## tetragonal Cr2Al in I4/mmm, no. 139
r²SCAN results
magnetic moment: 0.0 μB per atom

## monoclinic AcPaN3 in Pc, no. 7
the learned potential PET-MAD, at its own relaxed structure and not DFT's results
volume in a learned potential, at its own relaxed structure: 15.79 Å³ per atom
formation energy in a learned potential, at its own relaxed structures: -1.602 eV per atom
energy above rivals in a learned potential, at its own relaxed structures: 122 meV per atom

## tetragonal CrCo4Ga2Si in P4/mmm, no. 123
r²SCAN results
formation energy: -0.2 eV per atom

## Ba4Ti3SiO12 in R-3m
r²SCAN results
density: 5.78 g/cm³
energy above competing phases: 48 meV/atom
cohesive energy: 6.37 eV/atom

## tetragonal Mn4Pd5Sn4 in P-4m2, no. 115
r²SCAN results
largest atomic moment: 4.15 μB
magnetisation: 0.79 T
size of the spin polarisation at Fermi level: 12 %
lead of parallel spins over the best other order: 8 meV per magnetic atom

## monoclinic Ba3AsI3 in P2_1/m, no. 11
r²SCAN results
magnetic moment: 0.0 μB per atom

## monoclinic CrRh2VO6 in Pc, no. 7
r2SCAN+U results
magnetic moment: 0.5 μB per atom

## monoclinic CoFeO(PO4) in C2/c, no. 15
r2SCAN+U results
theoretical band gap: 1.8 eV

## O3-NaVO2
PBE results
magnetic moment: 0.0 μB per atom

## Rb2SnBr4Cl2 in I4/mmm
HSEsol results
theoretical band gap: 2.6 eV

## orthorhombic LiBaBi in Pnma, no. 62
r2SCAN+rVV10 results
formation energy: -1.0 eV per atom

## trigonal LiNi2Al3 in P-3m1, no. 164
PBE results
formation energy: -0.5 eV per atom

## tetragonal Cs3AgNiO3 in I4mm, no. 107
r²SCAN results
magnetic moment: 0.0 μB per atom

## cubic K3AgO in Pm-3m, no. 221
HSE06 results
theoretical least direct gap: 1.49 eV
density: 2.63 g/cm³
energy above competing phases: 48 meV/atom

## tetragonal Cs2Rb2Al5F19 in P4/mmm, no. 123, compare: mixture
RPBE results
volume in RPBE: 15.80 Å³ per atom
formation energy in RPBE: -3.197 eV per atom

## Li2LuScO4 in P2/c
r²SCAN results
volume: 11 Å³ per atom

## Cs2AgCuO2 in Fmmm
r²SCAN results
density: 5.03 g/cm³
energy above competing phases: -4 meV/atom
cohesive energy: 3.28 eV/atom

## rhombohedral NiTe2 (nickel ditelluride) in R-3m, no. 166
r²SCAN results
volume: 25 Å³ per atom
measured: NiTe2 (P-3m1): volume = 22.94 Å³/atom (diffraction)

## tetragonal CsCoO2 in I-42d, no. 122
r2SCAN linear response, Monte Carlo results
Néel temperature by linear response: 540 K
measured: CsCoO2 (Cmce): Néel temperature = 423.7 K (by muon-spin relaxation)

## rhombohedral KSb(PO4)2 in R-3, no. 148
r²SCAN results
volume: 14 Å³ per atom

## LaNiO2 in P4/mmm
r2SCAN+U results
formation energy: -2.4 eV per atom

## orthorhombic WTe2 (tungsten(IV) telluride) in Pmn2_1, no. 31
HSE06 results
theoretical band gap: 0.0 eV
measured: WTe2 (Pmn21): band gap = 0.07 eV (nanostructure, 1 layer, micro-focus laser ARPES at 30-40 K)

## tetragonal NiNb2N2 in I4/mmm, no. 139
r²SCAN results
formation energy: -0.9 eV per atom

## tetragonal K4CrAsP2 in I4/m, no. 87
r2SCAN+rVV10 results
theoretical band gap: 0.0 eV